First-principles data

We ran hybrid DFT (HSE06) on BeCuBSe3 (C222_1, #20) and found that its average volume per atom is 17.0 Å³/atom.

We ran DFT (r2SCAN) on Bi2Sn (R-3m, #166) and found that its average volume per atom is 37.8 Å³/atom.

In experiments on ScBiO3 (C2), the volume is 13.73 Å³/atom (diffraction). When ScBiO3 (R3c, #161) is calculated with r²SCAN+rVV10, the average volume per atom is 13.5 Å³/atom.

We ran DFT (r2SCAN) on Co2Al2Cr7S16 (R3m) and found that its average volume per atom is 17.8 Å³/atom.

When ordered Ga0.6Al0.4As (Imm2, #44) is calculated with DFT (r2SCAN), the average volume per atom is 22.8 Å³/atom.

We ran DFT (r2SCAN) on PdNiBaP2 (P4/nmm, #129) and found that its average volume per atom is 19.7 Å³/atom.

Experimentally, K2SiF6 (Fm-3m) has a volume of 14.47 Å³/atom (diffraction). When K2SiF6 (P-3m1, #164) is calculated with r²SCAN0, the average volume per atom is 13.1 Å³/atom.

We ran DFT (r2SCAN) on LiBPO4F (Cc, #9) and found that its average volume per atom is 10.8 Å³/atom.